Computed values

formula & space group & system & functional & remark & result & experimental value \\
\hline
Ba2GeTe2F2 & P-4m2 & Sb substituting for Te, 1 in 8 & HSE06 & - & theoretical maximum gap around the Fermi energy 0.470 eV; theoretical electronic gap between occupied and empty levels 0.000 eV & - \\
ordered Hf0.5Zr0.5O2 & I41md & neutral point defect V_O (site 1 of 5), calculated in a cell of 24 atoms & DD-r2SCANH & - & theoretical maximum gap around the Fermi energy 3.531 eV; theoretical electronic gap between occupied and empty levels 2.662 eV & - \\
wolframite-type indium orthovanadate & - & - & HSE06 & - & theoretical maximum gap around the Fermi energy 3.041 eV; theoretical electronic gap between occupied and empty levels 3.041 eV & - \\
CuHg2GaSe4 & I-42m & Cd substituting for Hg, 1 in 8 & HSE03 & - & theoretical maximum gap around the Fermi energy 0.404 eV; theoretical electronic gap between occupied and empty levels 0.404 eV & - \\
In5GaP5As & Cm & Al substituting for In (site 1 of 5), 1 in 15 & HSE06 & - & theoretical maximum gap around the Fermi energy 1.383 eV; theoretical electronic gap between occupied and empty levels 1.383 eV & - \\
Al5GaPAs5 & Pmm2 & - & DD-PBE0 & - & theoretical maximum gap around the Fermi energy 1.963 eV; theoretical electronic gap between occupied and empty levels 1.963 eV & - \\
ordered GaP0.8Sb0.2 & I-4 & neutral point defect O_i, calculated in a cell of 30 atoms & r2SCAN & - & theoretical maximum gap around the Fermi energy 1.542 eV; theoretical electronic gap between occupied and empty levels 1.542 eV & - \\
orthorhombic copper metagermanate & - & point defect Mg_Cu, 12.5% Mg doping & HSE06+D3(BJ) & not the ground state & theoretical maximum gap around the Fermi energy 3.467 eV; theoretical electronic gap between occupied and empty levels 3.467 eV; total spin moment per cell 7 μB; highest spin moment of any atom 0.779 μB & undoped CuGeO3 (orthorhombic chain germanate, Pmma): band gap = 3.5 eV (optical absorption) \\
Cu2Te2O5Cl2 & P-4 & point defect S_Cl, 1 out of 8 & HSEsol & not the ground state & theoretical maximum gap around the Fermi energy 1.359 eV; theoretical electronic gap between occupied and empty levels 1.359 eV; total spin moment per cell 7 μB; highest spin moment of any atom 0.728 μB & - \\
Hf2Ba3O7 & I4/mmm & point defect Lu_Hf, 1 out of 4 & WC & doubtful: the moment doesn't fit the electron count, so bands are partly filled on this k-mesh & theoretical maximum gap around the Fermi energy 3.495 eV; theoretical electronic gap between occupied and empty levels 0.000 eV & - \\
ordered PbS0.375Se0.375Te0.25 & Pm & neutral point defect F_i, calculated in a cell of 32 atoms & LDA & doubtful: the cells may differ in a second way, such as a distortion that only some of them made, so their differences needn't come from the stated change & theoretical maximum gap around the Fermi energy 0.427 eV; theoretical electronic gap between occupied and empty levels 0.000 eV & - \\
ZrFeBr6 & C2/m & point defect Te_Br (site 2 of 2), 1 out of 24 & HSE06 & doubtful & theoretical maximum gap around the Fermi energy 1.247 eV & - \\
lithium hexahydridoplatinate(IV) & Fm-3m & point defect Cr_Pt, 1 out of 8 & PBEsol & doubtful: the moment doesn't fit the electron count, so bands are partly filled on this k-mesh & theoretical maximum gap around the Fermi energy 2.140 eV; theoretical electronic gap between occupied and empty levels 0.000 eV & - \\
ordered CdSn0.5Ge0.5P2 & I-4 & point defect Pb_Sn, 1 out of 4 & HSE06 & - & theoretical maximum gap around the Fermi energy 1.227 eV; theoretical electronic gap between occupied and empty levels 1.227 eV & - \\
Th2S3-type Ti2O3 & Pnma & Hf substituting for Ti (site 2 of 2), 1 in 16 & GW (G0W0@r2SCAN) & doubtful & theoretical maximum gap around the Fermi energy 0.505 eV; theoretical electronic gap between occupied and empty levels 0.505 eV & undoped Ti2O3 (corundum, R-3c): band gap = 0.2 eV (298 K) \\
NbSeO5 & P1 & - & r2SCANh & - & theoretical maximum gap around the Fermi energy 4.130 eV; theoretical electronic gap between occupied and empty levels 4.130 eV & - \\
ordered HfS0.5Se1.5 & P3m1 & point defect Ta_Hf (next to 3 S and 3 Se), 1 out of 8 & B3LYP & doubtful & theoretical maximum gap around the Fermi energy 0.443 eV; total spin moment per cell 0.500 μB; highest spin moment of any atom 0.228 μB & undoped HfS0.5Se1.5 (alloy, P-3m1): band gap = 1.35 eV (300 K, optical absorption edge) \\
InGaB2N4 & I-42m & neutral Ga-on-In antisite, 72-atom cell & vdW-DF2 & - & theoretical maximum gap around the Fermi energy 2.442 eV; theoretical electronic gap between occupied and empty levels 2.442 eV & - \\
ordered W0.25Mo0.75Se1.5Te0.5 & Imm2 & neutral point defect O_i, calculated in a cell of 24 atoms & HSE06 & - & theoretical maximum gap around the Fermi energy 1.085 eV; theoretical electronic gap between occupied and empty levels 1.085 eV & - \\
CsCuC2 & P42/mmc & neutral C vacancy, 32-atom cell & PBEsol & - & theoretical maximum gap around the Fermi energy 1.041 eV; theoretical electronic gap between occupied and empty levels 1.041 eV & - \\
Hg2PCl2 & C2/m & Pb substituting for P, 1 in 6 & r2SCAN & - & theoretical maximum gap around the Fermi energy 1.155 eV; theoretical electronic gap between occupied and empty levels 0.000 eV & - \\
Zn2CdRb2O4 & C2/m & - & HSE06 & - & theoretical maximum gap around the Fermi energy 2.593 eV; theoretical electronic gap between occupied and empty levels 2.593 eV & - \\
orthorhombic beryllium silicon nitride & Pna21 & - & r2SCAN+rVV10 & - & theoretical maximum gap around the Fermi energy 5.747 eV; theoretical electronic gap between occupied and empty levels 5.747 eV & - \\
ordered In0.5Ga0.5Te & P3m1 & - & HSE06+D3 & - & theoretical maximum gap around the Fermi energy 0.954 eV; theoretical electronic gap between occupied and empty levels 0.954 eV & - \\